| compound | symmetry | case | functional | remark | result | observed |
|---|---|---|---|---|---|---|
| trigonal silver fulminate (AgNCO) | R$\bar{3}$ | Li on the Ag site ($\mathrm{Li_{Ag}}$), 1 in 6 | HSE06 | - | computed largest eigenvalue gap in the neighborhood of the Fermi level 4.303 eV; computed energy gap between occupied and unoccupied states 4.303 eV | - |
| Be$_{2}$STe | I$\bar{4}$2d | Cl on the S site ($\mathrm{Cl_{S}}$), 1 in 8 | HSE06 | - | computed largest eigenvalue gap in the neighborhood of the Fermi level 2.639 eV; computed energy gap between occupied and unoccupied states 0.000 eV | - |
| RbPb$_{2}$Br$_{5}$ | I4/mcm | neutral Rb vacancy defect ($\mathrm{Vac_{Rb}}$), 32-atom cell | r²SCAN | - | computed largest eigenvalue gap in the neighborhood of the Fermi level 3.412 eV; computed energy gap between occupied and unoccupied states 0.000 eV | undoped RbPb2Br5 (tetragonal (NH4)Pb2Br5 type, I4/mcm): optical gap 3.36 eV (powder, 300 K, diffuse reflectance UV-Vis) |
| H2FePO5 | C2/c | Mn substituting for Fe, 1 in 4 | LDA | not the ground state | computed largest eigenvalue gap in the neighborhood of the Fermi level 0.453 eV; computed energy gap between occupied and unoccupied states 0.453 eV | - |
| In$_{3}$AlAs$_{3}$Sb | Pmm2 | - | r²SCAN | - | computed largest eigenvalue gap in the neighborhood of the Fermi level 0.417 eV; computed energy gap between occupied and unoccupied states 0.417 eV | - |
| A-type Y$_{2}$O$_{3}$ | - | Mo on the Y site ($\mathrm{Mo_{Y}}$), 1 in 12 | RS-DDH | - | computed largest eigenvalue gap in the neighborhood of the Fermi level 4.144 eV; computed energy gap between occupied and unoccupied states 4.144 eV; M$_{tot}$ per cell 3 μ_B; maximum local spin moment 2.464 μ_B | undoped Y2O3 (Ia-3): band gap 5.8 eV |
| Ga8Al4As2BiSb9 | P3m1 | middle pair | CAM-B3LYP+SOC | - | computed largest eigenvalue gap in the neighborhood of the Fermi level 1.798 eV; computed energy gap between occupied and unoccupied states 1.798 eV | - |
| In3P2As | P-4m2 | - | DD-r2SCANH | - | computed largest eigenvalue gap in the neighborhood of the Fermi level 1.039 eV; computed energy gap between occupied and unoccupied states 1.039 eV | - |
| Zn$_{4}$HfSnO$_{8}$ | P2/m | neutral O vacancy defect ($\mathrm{Vac_{O}}$) (next to 2 Hf and 2 Zn), 28-atom cell | sX-LDA | - | computed largest eigenvalue gap in the neighborhood of the Fermi level 2.123 eV; computed energy gap between occupied and unoccupied states 2.123 eV | - |
| Ag$_{3}$CdBi$_{8}$S$_{15}$ | P1 | middle pair | HSE06 | - | computed largest eigenvalue gap in the neighborhood of the Fermi level 1.173 eV; computed energy gap between occupied and unoccupied states 0.000 eV | - |
| K$_{7}$TaAs$_{4}$ | Pmn2$_{1}$ | neutral K vacancy defect ($\mathrm{Vac_{K}}$) (9-fold site), 24-atom cell | PBEsol | - | computed largest eigenvalue gap in the neighborhood of the Fermi level 1.073 eV; computed energy gap between occupied and unoccupied states 0.000 eV | undoped K7TaAs4 (Pmn21): band gap 1.8 eV |
| AgZn3GaS5 | P1 | - | HSE06 | - | computed largest eigenvalue gap in the neighborhood of the Fermi level 2.863 eV; computed energy gap between occupied and unoccupied states 2.863 eV | - |
| W2Se3Te | Pmm2 | neutral Se interstitial, 24-atom cell | B3PW91 | - | computed largest eigenvalue gap in the neighborhood of the Fermi level 1.525 eV; computed energy gap between occupied and unoccupied states 1.525 eV | - |
| wurtzite-derived MgGeN$_{2}$ | - | Co on the Ge site ($\mathrm{Co_{Ge}}$), 12.5% Co | HSE06 | - | computed largest eigenvalue gap in the neighborhood of the Fermi level 2.378 eV; computed energy gap between occupied and unoccupied states 2.378 eV; M$_{tot}$ per cell 5 μ_B; maximum local spin moment 3.068 μ_B | MgGeN2 (Pna21): band gap 4.28 eV (film, optical transmittance) |
| Cd$_{3}$HgZn$_{2}$Se$_{6}$ | Cm | neutral Se vacancy defect ($\mathrm{Vac_{Se}}$) (next to 1 Cd, 1 Hg and 2 Zn), 36-atom cell | revPBE0 | - | computed largest eigenvalue gap in the neighborhood of the Fermi level 2.721 eV; computed energy gap between occupied and unoccupied states 2.721 eV | - |
| Be$_{2}$PN$_{3}$ | Cmc2$_{1}$ | Sb on the P site ($\mathrm{Sb_{P}}$), 1 in 6 | r2SCAN+D3(BJ) | - | computed largest eigenvalue gap in the neighborhood of the Fermi level 4.692 eV; computed energy gap between occupied and unoccupied states 4.692 eV | - |
| W$_{2}$Mo$_{3}$Se$_{10}$ | - | Te on the Se site ($\mathrm{Te_{Se}}$) (site 2 of 5) in a sheet, 1 in 20 | HSE06 | - | computed largest eigenvalue gap in the neighborhood of the Fermi level 1.962 eV; computed energy gap between occupied and unoccupied states 1.962 eV | - |
| Ga$_{2}$Si$_{2}$O$_{7}$ | C2/m | Zn on the Ga site ($\mathrm{Zn_{Ga}}$), 1 in 8 | DD-r2SCANH | - | computed largest eigenvalue gap in the neighborhood of the Fermi level 5.807 eV; computed energy gap between occupied and unoccupied states 0.764 eV; M$_{tot}$ per cell 1 μ_B; maximum local spin moment 0.237 μ_B | - |
| MgPb$_{3}$S$_{4}$ | R$\bar{3}$m | neutral Pb vacancy defect ($\mathrm{Vac_{Pb}}$) (site 2 of 2), 32-atom cell | HSE06 | - | computed largest eigenvalue gap in the neighborhood of the Fermi level 0.848 eV; computed energy gap between occupied and unoccupied states 0.000 eV | - |
| RbLi2BiCl6 | R-3 | Pb substituting for Bi, 1 in 4 | PBEsol | - | computed largest eigenvalue gap in the neighborhood of the Fermi level 3.030 eV; computed energy gap between occupied and unoccupied states 0.148 eV | - |
| InGa$_{4}$BP$_{6}$ | P3m1 | neutral Ga on the In site ($\mathrm{Ga_{In}}$), 48-atom cell | HSE06 | - | computed largest eigenvalue gap in the neighborhood of the Fermi level 1.120 eV; computed energy gap between occupied and unoccupied states 1.120 eV | - |
| Cd$_{5}$ZnS$_{5}$Te | Cm | neutral S vacancy defect ($\mathrm{Vac_{S}}$) (site 5 of 5), 36-atom cell | GW (G₀W₀@r2SCAN) | - | computed largest eigenvalue gap in the neighborhood of the Fermi level 1.745 eV; computed energy gap between occupied and unoccupied states 1.745 eV | - |
| CsAg3Se2 | C2/m | neutral Se vacancy (site 2 of 2), 36-atom cell | r²SCAN | - | computed largest eigenvalue gap in the neighborhood of the Fermi level 1.044 eV; computed energy gap between occupied and unoccupied states 1.044 eV | - |
| Mg$_{4}$TiSiO$_{8}$ | C2/m | neutral O vacancy defect ($\mathrm{Vac_{O}}$) (next to 3 Mg and 1 Ti), 28-atom cell | r2SCAN+D3(BJ)-ATM | - | computed largest eigenvalue gap in the neighborhood of the Fermi level 2.393 eV; computed energy gap between occupied and unoccupied states 0.235 eV | - |